First-principles data

Nb1 O6 Zr2 in P3̄m1 was studied in MACE-MPA-0 (machine-learned potential), where its bulk modulus equals 249 GPa.

Ge1 Hf1 N8 Si4 in F4̄3m was studied in GFN1-xTB (tight binding), where its Poisson's ratio (Hill average) equals 0.271, its longitudinal speed of sound in a polycrystal equals 7.637 km/s, its transverse speed of sound in a polycrystal equals 4.281 km/s and its elastic Debye temperature equals 660.9 K.

Experimentally, La2Ti2O7 (P21) has a volume of 12.65 Å³/atom (diffraction). Within PBE, pyrochlore La₂Ti₂O₇ in Fd3̄m is found to have a volume of 13.1 Å³ per atom.

Within PBE, Ga1 In2 P3 in I4̄m2 is found to have a density of 4.432 g/cm³, a mean distance to the nearest neighbour of 2.493 Å, a lattice constant a of 4.097 Å, a lattice constant c of 17.51 Å and a mean distance from the In site to its 4 nearest neighbours of 2.561 Å.

Within LAK, C1 N4 Nb3 Ti2 in Immm is found to have a density of states within about 0.2 eV of the Fermi level of 0.402 states/eV per atom.

When Cd (P63/mmc) is measured, the volume is 21.59 Å³/atom (diffraction). Within PBE+D3(BJ), hcp Cd is found to have a volume of 21.1 Å³ per atom.

An atomically thin sheet of Ga1 Se1 was studied in optB88-vdW, where its electron affinity equals 4.33 eV.

Within r2SCAN, Al2 Ga3 In1 N6 in Cm (under uniaxial strain of +2% in the [010] direction, other dimensions fixed) is found to have an electron effective mass of 0.20 electron masses.